Simulation summary

crystal; symmetry; system; lab value; method; remark; result
tetragonal Ge5 Hf3 O24 Sr8(100); I4/mmm; -; -; r2SCAN; -; surface energy per unit area 1.36 J/m2
rhombohedral Cd1 I6 Te1; R-3; -; -; HSE06; -; theoretical bandgap 1.84 eV
tetragonal Na2ThOs4Si4 (sodium thorium osmium silicide); I4/mmm; -; -; r2SCAN; -; "density 9.39 g cm⁻³; formation energy with respect to competing phases 13 meV/atom; cohesive energy of the solid 5.88 eV atom⁻¹; total DOS at the Fermi energy 0.15 per eV per atom"
orthorhombic diruthenium trisilicide(021); -; -; -; r2SCAN+rVV10; -; "electron affinity χ from a semilocal functional 4.32 eV; E_vac − E_VBM (semilocal DFT) 4.99 eV"
tetragonal HfTiSb (hafnium titanium antimonide); I4/mmm; (110) facet; -; r2SCAN; -; surface energy per unit area 1.47 J/m2
monoclinic dialuminum tritelluride (Al2Te3); Cc; (111) facet; -; r2SCAN; may be polar; surface energy per unit area 0.40 J/m2
HfO2; Pca21; -; HfO2 (P21/c): volume = 11.53 Å³/atom (diffraction); r2SCAN; -; average volume per atom 11.1 Å³/atom
HfAl4C4; P-3m1; (0001) surface; -; r2SCAN; on the second side of (0001), C next to Al, H to Al and C; "r2SCAN activation energy for dissociation of adsorbed CH4 1.36 eV; r2SCAN activation energy for CH4 dissociation from the gas phase 1.3 eV; E_TS for CH4 dissociation in r2SCAN 1.30 eV"
monoclinic BiTa3O9 (bismuth tantalum oxide); P21/m; -; -; HSE06; -; theoretical bandgap 4.29 eV
orthorhombic TmTcN2 (thulium technetium nitride); Pnma; -; -; r2SCAN; -; bulk modulus B_0 246 GPa
orthorhombic LiZn2AlO4 (lithium zinc aluminum oxide); Pmn21; (230) facet; -; r2SCAN; -; surface energy per unit area 1.11 J/m2
orthorhombic Ga2 Ge2 S5; Pna21; -; -; r2SCAN; -; bulk modulus B_0 31 GPa